{"formula": "Hf2Ir2Co2InSn", "sg": "P-4m2", "xc": "DFT-PBEsol", "atomic volume [Å3/atom]": 15.9}
{"formula": "Ti4VIn3", "sg": "I4/mmm, #139", "xc": "DFT-PBEsol", "atomic volume [Å3/atom]": 17.4}
{"formula": "C6H10O6", "sg": "C2, #5", "case": "at a pressure of 4 GPa", "xc": "r²SCAN+D3(BJ)", "atomic volume [Å3/atom]": 7.5, "experiment": "C6H10O6 (C2) at ambient pressure: volume = 9.23 Å³/atom (296 K, diffraction)"}
{"formula": "ZrRhPdCu", "sg": "Pmmm", "xc": "TPSS", "atomic volume [Å3/atom]": 15.1}
{"formula": "Cr8Co", "sg": "I4/mmm, #139", "case": "-2.4% uniaxial strain parallel to [100]", "xc": "SevenNet-l3i5 (machine-learned potential)", "atomic volume [Å3/atom]": 11.5}
{"formula": "Y2PdMn3In4", "sg": "P-4m2, #115", "xc": "DFT-HSE06", "atomic volume [Å3/atom]": 22.8}
{"formula": "TiCo4Al3", "sg": "I4/mmm, #139", "xc": "DFT-PBEsol", "atomic volume [Å3/atom]": 11.6}
{"formula": "InGa4Al2As7", "sg": "R3m, #160", "xc": "SevenNet-0 (machine-learned potential)", "atomic volume [Å3/atom]": 24.5}
{"formula": "Li3NbS2Se2", "sg": "Cmm2, #35", "case": "(100)-plane biaxial strain: -0.8%", "xc": "DFT-HSE06", "atomic volume [Å3/atom]": 29.2}
{"formula": "SnSi2", "sg": "P6/mmm, #191", "xc": "GFN1-xTB (tight binding)", "atomic volume [Å3/atom]": 17.1}
{"formula": "GaAl5P5Sb", "sg": "P3m1, #156", "xc": "MS1", "atomic volume [Å3/atom]": 22.0}
{"formula": "Ta2HfVC3", "sg": "Cm, #8", "xc": "DFT-PBEsol", "atomic volume [Å3/atom]": 12.1}
{"formula": "LaCo", "sg": "P6_3/mmc, #194", "case": "(0001)-plane biaxial strain: +1%", "xc": "DFT (LDA)", "atomic volume [Å3/atom]": 21.0}
{"formula": "Ba3Lu2Se6", "sg": "I4/mmm, #139", "xc": "DFT-PBEsol", "atomic volume [Å3/atom]": 31.9}
{"formula": "Zr2CoNiSi2", "sg": "C2/m, #12", "case": "-1.5% uniaxial strain parallel to [100]", "xc": "PET-OMat-S (machine-learned potential)", "atomic volume [Å3/atom]": 14.8}
{"formula": "Y4Sb3Bi", "sg": "Cmmm", "xc": "DFT-PBEsol", "atomic volume [Å3/atom]": 29.1}